DFT results

formula  symmetry  system  theory  calculated electronic band gap [eV]  measured
Li2Ba2SbBi  P-6m2  (11-20) surface, 12.3 Å film  r2SCAN+D4  0.8  -
Gd2S3-type Y₂O₃(001)  -  19.2 Å film  GW (G₀W₀@PBE)  3.7  bulk Y2O3 (Ia-3): band gap = 5.6 eV (approximate)
triclinic BiSb₃P₄S₄  No. 1  -  N12-SX  1.7  -
tetragonal HgCd₂SSe₂(100)  No. 119  4.3 Å film  DFT-LDA  1.5  -
trigonal strontium nickel fluoride (Sr₂NiF₆)  No. 164  -  HSE  6.5  -
tetragonal WCr₃Ag₂Sc₂O₁₆  No. 115  -  r2SCAN+rVV10  1.3  -
Zr2PdAl  P4/mmm  (110) surface, 8.5 Å film  GGA-PBEsol  0.0  -
hexagonal calcium iridium indium germanide (Ca₃IrIn₃Ge₂)  No. 189  (101̄0) facet, 19.0 Å film  GGA-PBEsol  0.0  -
tetragonal intermetallic Au₃In₄Sn₂(100)  No. 119  7.0 Å film  r²SCAN  0.0  -
monoclinic magnesium gold fluoride (MgAu₂F₈)  No. 12  ultrathin sheet, 1 layer  HSE06+D3  4.2  -
trigonal titanium vanadium nitride (TiVN)  No. 156  (112̄0) facet, 5.8 Å film  PBEsol+SOC  0.0  -
orthorhombic Zn₂Ca₂PS₂Cl  No. 44  -  r²SCAN  1.0  -
TaSe2  C2/m  -  DFT-LDA  0.0  TaSe2 (phase not stated): band gap = 0 eV (a metal, no gap)
intermetallic ScTiCo₂  -  thin (110)-oriented layer, about 8 Å thick, with Lu for the outermost Sc  GGA-PBEsol  0.0  -
orthorhombic niobium vanadium molybdenum silicide (NbVMoSi)  No. 40  -  optB88-vdW  0.0  -
CaV2O6  C2/c  -  HISS  5.5  -
tetragonal intermetallic Pd₃NiCu₂(110)  No. 123  6.2 Å film  r²SCAN  0.0  -
rhombohedral intermetallic Nb₆Cr₇(101̄1)  No. 166  8.3 Å film  HISS  0.0  -
Hf3Sb  I-4  -  TM  0.0  -
LaSi  -  (001) film, about 12 Å thick, with Zr for the outermost La  r²SCAN  0.0  -
Sc5Se4S  Immm  (010) surface, 10.7 Å film  r²SCAN  0.0  -
chalcopyrite CuInS2  I-42d  -  GGA-PBEsol  0.0  band gap = 1.5 eV (chalcopyrite)
rhombohedral InHgPSe  No. 160  -  HISS  0.9  -
monoclinic VHf₄S₈Se₂  No. 8  ultrathin sheet, 2 layers  HSE06+D3(BJ)  0.8  -
monoclinic aluminum indium vanadium oxide (AlInV₂O₈)  No. 12  -  GAM  2.9  -
CaYPt2  Fm-3m  (110) surface, 12.1 Å film  HSEsol  0.0  -
Pd2CuIn  P3m1  -  r²SCAN  0.0  -
Sn2Zr3Se8  C2/m  (110) surface, 13.3 Å film  HISS  1.5  -
HgS  C2  -  r²SCAN  1.5  HgS (P3221): band gap = 2.0 eV
r-Al₂Ti(001)  -  12.1 Å film  r²SCAN  0.0  -
tetragonal intermetallic TaPd₂(001)  No. 139  4.2 Å film  HSE  0.0  -
Rb4KI5  I4/mmm  (001) surface, 18.1 Å film  DFT-LDA  3.6  -